Formula, Symmetry, Case, Method, Cell volume per atom [Å^3/atom], observed
YSc2AlN4, Cm, -1% biaxial strain in the (001) plane, SevenNet-l3i5 (machine-learned potential), 11.7, -
SnO2, "C2221, no. 20", -, DFT (PBE), 23.5, SnO2 (P42/mnm): volume 11.92 Å³/atom (diffraction)
Zr3HfO8, I-42m, -, SevenNet-l3i5 (machine-learned potential), 11.6, -
ordered CdS0.5Se0.5, "Pm, no. 6", uniaxial strain ∥ [100]: -0.5%, DFT (PBEsol), 26.4, -
Ta5NbC6, Pmmm, -1.5% biaxial strain in the (001) plane, PET-MAD-S 1.6 (machine-learned potential), 10.9, -
Ni2SiO5, "Cmc21, no. 36", -, PBE+U, 11.7, -
ordered CdSe0.25Te0.75, "Pm, no. 6", -, AM05, 32.7, -
CoB, "Pnma, no. 62", uniaxial strain ∥ [010]: +2.4%, DFT (PBE), 7.8, unstrained CoB (Pnma): volume 7.86 Å³/atom (diffraction)
HfGeSi2O8, "I-4m2, no. 119", -1% biaxial strain parallel to (001), MACE-MPA-0 (machine-learned potential), 10.1, -
Fe3CoPt3Ni, "P2/m, no. 10", -, MACE-MPA-0 (machine-learned potential), 13.4, -
AlTaO4, C2/c, +2.25% biaxial strain in the (001) plane, SevenNet-0 (machine-learned potential), 9.8, unstrained AlTaO4 (C2/m): volume 11.73 Å³/atom (diffraction)
HfTaVTe6, "P3m1, no. 156", -, PBE+D3(BJ), 25.7, -
Zr3Ge3N8, "R3, no. 146", -, PET-OMat-S (machine-learned potential), 13.8, -
Cd2SiO4, "I4/mmm, no. 139", -, MACE-MPA-0 (machine-learned potential), 10.9, -
fluorite-type CoSi2, "Fm-3m, no. 225", uniaxial strain ∥ [111]: -3%, GFN1-xTB (tight binding), 13.6, unstrained CoSi2 (Fm-3m): volume 12.87 Å³/atom (diffraction)
corundum-type In2O3, R-3c, -, PBEsol+D3(BJ), 12.8, volume 12.61 Å³/atom (diffraction)
ordered GaAs0.5Sb0.5, "Cm, no. 8", -, PET-OMat-S (machine-learned potential), 21.9, -
KSrAl7Ge, "P4mm, no. 99", -, PET-OMat-S (machine-learned potential), 22.5, -
Ni4TiGeO8, "F-43m, no. 216", -, PET-OMat-S (machine-learned potential), 10.5, -
TiTaNbN3, "P3m1, no. 156", -, SCAN, 10.3, -
delta′-NbN, -, -, SevenNet-0 (machine-learned potential), 11.1, volume 10.55 Å³/atom (diffraction)
Ti2CSi, "R-3m, no. 166", -, DFT (PBEsol), 12.7, -
ordered Cd0.5Zn0.5O, "R3m, no. 160", -, DFT (r2SCAN), 13.9, -
TaCu, "P4/mmm, no. 123", -, DFT (r2SCAN), 14.9, -